DFT results

Formula & Space group & System & measured & Theory & Remark & Formation energy from the elements [eV/atom] \\
\hline
SnPd4Te5Se5 & P3m1, #156 & - & - & LDA & doubtful: it includes the strain energy of another functional's geometry & -0.25 \\
AlBNSb & R3m, #160 & - & - & GGA-PBEsol & - & -0.23 \\
Si2GeSn & P3m1, #156 & - & - & r²SCAN & doubtful: it includes the strain energy of another functional's geometry & 0.17 \\
ZnMnSe2 & R3m & - & - & GGA-PBE & - & -0.52 \\
fluorite HfO2 & - & - & HfO2 (phase not stated): formation enthalpy = -273.6 kcal/mol (298.15 K, combustion calorimetry) & GGA-PBE & doubtful: it includes the strain energy of another functional's geometry & -3.37 \\
SnSSe & P3m1 & P3m1 order with 20% unlike pairs & - & rev-vdW-DF2 & - & -0.41 \\
Pt3SSe5 & P3m1 & - & - & rev-vdW-DF2 & - & -0.39 \\
ScLiF4 & R-3m & - & - & PET-MAD-S 1.6+D3(BJ) (machine-learned potential) & - & -3.84 \\
TiCoSi & P-62m & - & - & PET-OMat-S (machine-learned potential) & - & -0.78 \\
Ti4Si3Ge & P2/m, #10 & - & - & GGA-PBE & - & -0.51 \\
GaBNP & P3m1, #156 & - & - & rSCAN & - & -0.50 \\
CaCoNiBi2 intermetallic & I-4m2, #119 & - & - & GGA-PBEsol & - & -0.09 \\
ScAg2Cd intermetallic & Fm-3m, #225 & - & - & revTPSS & - & -0.26 \\
TiMg intermetallic & R-3m, #166 & - & - & GGA-PBEsol & - & 0.20 \\
CuIn2SbS2 & I-4m2, #119 & - & - & GGA-PBE & - & -0.27 \\
TiRhNi2 intermetallic & P63/mmc, #194 & - & - & GGA-PBE & - & -0.50 \\
ilmenite NiTiO3 & R-3, #148 & - & formation enthalpy = -1202 kJ/mol (298 K, Kubaschewski's thermochemical tables) & GGA-PBE & - & -2.10 \\
beta-InSe & - & - & InSe (rhombohedral, R3m): formation enthalpy = -0.6115 eV/atom (298 K) & LDA & - & -0.49 \\
Pb2CGe & P-4m2, #115 & - & - & GGA-PBE & doubtful: it includes the strain energy of another functional's geometry & 0.98 \\
PtCu4 & R-3m & - & - & GGA-PBEsol & - & -0.04 \\
osmium silicide OsSi & P63/mmc, #194 & started as NiAs type & OsSi (P213): formation enthalpy = -65.2 kJ/mol (298 K) & LDA & - & -0.02 \\
hafnium platinum sulfide HfPtS4 & P2/m, #10 & - & - & vdW-DF-C09 & - & -1.14 \\
HfMoSi4 & Cmme & - & - & optB88-vdW & - & -0.26 \\
yttrium scandium indium nitride YSc2InN4 & I4/mmm, #139 & - & - & LAK & doubtful: it includes the strain energy of another functional's geometry & -1.43 \\